Simulation summary

| Formula | Space group | Case | Functional | Remark | Result | experiment |
|---|---|---|---|---|---|---|
| monoclinic Zn2Mg2SeTe3 | Pm | +3% biaxial strain in the (001) plane | PBEsol | - | unit cell dimension a 7.692 Å; lattice constant b 4.456 Å; cell parameter along the c axis 7.469 Å; volumetric mass density 4.425 g cm⁻³; mean NN distance 2.635 Å; shortest Se–neighbor distance in the first coordination shell 2.567 Å | - |
| hexagonal NiHI | P6_3/mmc | - | PBE | - | unit cell dimension a 4.403 Å; cell parameter along the c axis 6.457 Å; volumetric mass density 5.716 g cm⁻³; mean NN distance 1.924 Å; shortest H–neighbor distance in the first coordination shell 1.614 Å; longest H bond length in the first coordination shell 1.614 Å | - |
| beta-silicon nitride | - | - | r2SCAN+rVV10 | - | E_f -1.3 eV per atom | formation enthalpy -828 kJ/mol (powder, 298.15 K, fluorine combustion calorimetry) |
| orthorhombic PbSr | Cmcm | +2% uniaxial strain along [100], other dimensions held | PBEsol | - | electronic DOS in a window of about ±0.2 eV centered on the Fermi energy 0.436 states/eV per atom; mean magnitude of the group velocity on the Fermi surface 4.397 10⁵ m/s; elastic strain energy 2.329 meV atom⁻¹; tension-positive uniaxial stress 1.121 GPa | - |
| trigonal ReWS2Se2 | P3m1 | - | LDA | doubtful: it includes the strain energy of another functional's geometry | E_f -0.6 eV per atom | - |
| trigonal Pb3Sn3Si2 | P3m1 | - | LDA | - | electronic DOS in a window of about ±0.2 eV centered on the Fermi energy 0.149 states/eV per atom | - |
| hexagonal PdCo | P-6m2 | - | PBEsol | - | electronic DOS in a window of about ±0.2 eV centered on the Fermi energy 0.988 states/eV per atom; mean magnitude of the group velocity on the Fermi surface 3.447 10⁵ m/s; spin polarization ratio near the Fermi energy -73.14 %; largest atomic spin magnetic moment 1.962 Bohr magnetons | Co0.5Pd0.5 (alloy, Fm-3m): ordered moment 1.97 μB (for Co, magnetic diffuse neutron scattering) |
| Nb2CS2 | - | sheet, +3% uniaxial strain along a shortest lattice vector | PBEsol | - | electronic DOS in a window of about ±0.2 eV centered on the Fermi energy 0.295 states/eV per atom; elastic strain energy 9.900 meV atom⁻¹; uniaxial membrane stress (negative in compression) 6.014 N/m | - |